Calculated properties

Q: What does DFT (PBEsol) give for TaCo intermetallic in Cmcm, #63?
A: The volume per atom is 13.7 A^3/atom.

Task: estimate the DFT (PBEsol) result for barium strontium gold oxide (Ba4SrAu2O8) in I4/mmm, #139.
Answer: volume per atom 16.7 A^3/atom

Task: estimate the hybrid DFT (HSE06) result for TaNiPdAu intermetallic in F222, #22.
Answer: volume per atom 14.8 A^3/atom

Task: estimate the PET-OMat-S (machine-learned potential) result for Ti5CrN6 in C2/m (remark: not the ground state).
Answer: volume per atom 9.4 A^3/atom

Q: What does PET-MAD-S 1.6+D3(BJ) (machine-learned potential) give for LuSc3C2F4 in Cm, #8 (remark: doubtful: it relaxed to a cell whose proportions differ from the given one's by over 8%)?
A: The volume per atom is 12.5 A^3/atom.

Q: What does MACE-MPA-0 (machine-learned potential) give for Nb2FeB2 in P4/mbm?
A: The volume per atom is 11.3 A^3/atom.

Q: What does DFT (r2SCAN) give for vanadium cobalt nickel silicide (V2CoNi2Si4) in I4mm, #107?
A: The volume per atom is 13.2 A^3/atom.

Q: What does PET-OMAD-S (machine-learned potential) give for Sc3CP in Cmcm, #63?
A: The volume per atom is 16.1 A^3/atom.

Task: estimate the MACE-MPA-0 (machine-learned potential) result for Mn4PdPtNi6 in C2/m.
Answer: volume per atom 12.8 A^3/atom

Q: What does DFT (r2SCAN) give for Pd7Cu4In intermetallic in P-1, #2?
A: The volume per atom is 14.3 A^3/atom.

Q: What does PET-MAD-S 1.6 (machine-learned potential) give for Ru4Bi7Pb intermetallic in Cm, #8?
A: The volume per atom is 24.0 A^3/atom.

Q: What does DFT (PBEsol) give for YSc2Ir3 in P4/mmm?
A: The volume per atom is 17.2 A^3/atom.

Q: What does PET-OMat-S (machine-learned potential) give for potassium hexachloromanganate(IV) (K2MnCl6) in Fm-3m, #225?
A: The volume per atom is 26.9 A^3/atom.
When it is measured, the volume is 24.92 Å³/atom (diffraction).

Q: What does DFT (r2SCAN) give for BaSbH in P1, #1?
A: The volume per atom is 29.2 A^3/atom.

Task: estimate the DFT (LDA) result for rock-salt TaC in Fm-3m.
Answer: volume per atom 10.8 A^3/atom
In the lab, it shows a volume of 11.04 Å³/atom (diffraction).

Q: What does DFT (r2SCAN) give for Ca4Rh4SnSi2GeN4 in Pm, #6?
A: The volume per atom is 16.6 A^3/atom.

Q: What does DFT (r2SCAN) give for cobalt pyrophosphate (Co2P2O7) in P2_1/c, #14 (remark: not the ground state)?
A: The volume per atom is 10.7 A^3/atom.
As measured, Co2P2O7 (P21/c) has a volume of 10.72 Å³/atom (293 K, diffraction).

Task: estimate the hybrid DFT (HSE06) result for K2PdHg2Cl8 in C2/m.
Answer: volume per atom 29.3 A^3/atom

Task: estimate the DFT (r2SCAN) result for LaYAlGa intermetallic in I-4m2, #119.
Answer: volume per atom 25.1 A^3/atom

Q: What does MACE-MPA-0 (machine-learned potential) give for zinc cadmium telluride (ZnCd3Te4) in P-43m, #215?
A: The volume per atom is 34.9 A^3/atom.

Q: What does DFT (r2SCAN) give for Ti3CN2 in P4/nmm, #129?
A: The volume per atom is 9.7 A^3/atom.

Q: What does SevenNet-l3i5 (machine-learned potential) give for Fe3Co2 intermetallic in P4/mmm, #123?
A: The volume per atom is 11.7 A^3/atom.

Task: estimate the MACE-MPA-0 (machine-learned potential) result for RhCuAg7 intermetallic in Imm2, #44.
Answer: volume per atom 16.9 A^3/atom

Task: estimate the DFT (PBEsol) result for ScZr2Ni2 in P4/mbm.
Answer: volume per atom 17.2 A^3/atom

Task: estimate the EAM (force field) result for MoNi5 intermetallic in P-62m, #189.
Answer: volume per atom 11.6 A^3/atom

Task: estimate the DFT (PBEsol) result for V4Cu3Ni intermetallic in Fmm2, #42.
Answer: volume per atom 11.9 A^3/atom

Q: What does DFT (r2SCAN) give for strontium molybdenum fluoride (SrMoF6) in Fm-3m, #225?
A: The volume per atom is 20.8 A^3/atom.

Q: What does PET-MAD-S 1.6 (machine-learned potential) give for barium strontium gold phosphide (BaSrAu2P2) in I-4m2, #119?
A: The volume per atom is 24.6 A^3/atom.

Task: estimate the DFT (PBEsol) result for AuCu8 in I4/mmm.
Answer: volume per atom 12.0 A^3/atom

Task: estimate the rVV10 result for palladium cobalt nickel antimonide (Pd2CoNiSb8) in P-1, #2.
Answer: volume per atom 22.9 A^3/atom

Task: estimate the SevenNet-l3i5 (machine-learned potential) result for Sb4As2SeS2 in C2/m, #12 (remark: doubtful: it relaxed to a cell whose proportions differ from the given one's by over 8%).
Answer: volume per atom 29.7 A^3/atom

Task: estimate the PET-MAD-S 1.6 (machine-learned potential) result for PtAg2 in P-3m1.
Answer: volume per atom 16.5 A^3/atom